hexagonal LaYH6O6 [P-6] (+1.2% biaxial strain in the (0001) plane) was studied in DFT-r2SCAN, where its cell parameter a equals 6.490 Å, its cell parameter along the c axis equals 3.645 Å, its mass per unit volume equals 4.120 g/cc, its mean nearest-neighbour distance equals 1.185 Å, its minimum first-shell coordination distance d_min of La equals 2.548 Å and its longest La bond length in the first coordination shell equals 2.568 Å.

Sr3Si2Sb4 [C2/c] was studied in DFT-r2SCAN (remark: doubtful), where its average electron effective mass equals 0.49 mₑ.

Within DFT-r2SCAN, LuOs2Si2 [I4/mmm] (-3% biaxial strain in the (100) plane) is found to have a cell parameter along the c axis of 9.185 Å, a mass per unit volume of 12.87 g/cc, a mean nearest-neighbour distance of 2.469 Å, a minimum first-shell coordination distance d_min of Si of 2.331 Å, a longest Si bond length in the first coordination shell of 2.389 Å and a perpendicular strain ε⊥ along the (100) normal of 2.713 %. As measured, unstrained LuOs2Si2 (I4/mmm) has a = 4.12, c = 9.573 Å.

PbSnSeTe [P4/mmm] (-1% uniaxial strain along [110]) was studied in DFT (LDA), where its cell parameter a equals 4.341 Å, its cell parameter along the c axis equals 6.141 Å, its mass per unit volume equals 7.639 g/cc, its mean nearest-neighbour distance equals 3.054 Å, its minimum first-shell coordination distance d_min of Se equals 3.054 Å and its longest Se bond length in the first coordination shell equals 3.086 Å.

Within DFT-PBE, tetragonal YScN2 [P4/mmm] is found to have a mean atomic volume of 13.2 Å³/atom.

Within optB86b-vdW, L10 PtFe (remark: not the ground state; doubtful: the run may have ended in a false, metastable or unconverged electronic or spin state) is found to have a density of states within about 0.4 eV of the Fermi energy of 1.253 states/eV per atom and a maximum local spin moment of 2.837 Bohr magnetons. In the lab, PtFe (P4/mmm) shows an ordered moment of 2.8 μB (for Fe, by neutron diffraction, on a bulk sample).

monoclinic Zn4SbB3O10 [Cm] (+3% uniaxial strain along [100]) was studied in DFT-PBE, where its calculated minimum direct energy gap equals 2.950 eV.

Within PET-MAD-S 1.6 (machine-learned potential), tetragonal ordered Cs0.5Rb0.5Cl [P4/mmm] (+1% biaxial strain in the (001) plane) is found to have a mean atomic volume of 33.5 Å³/atom.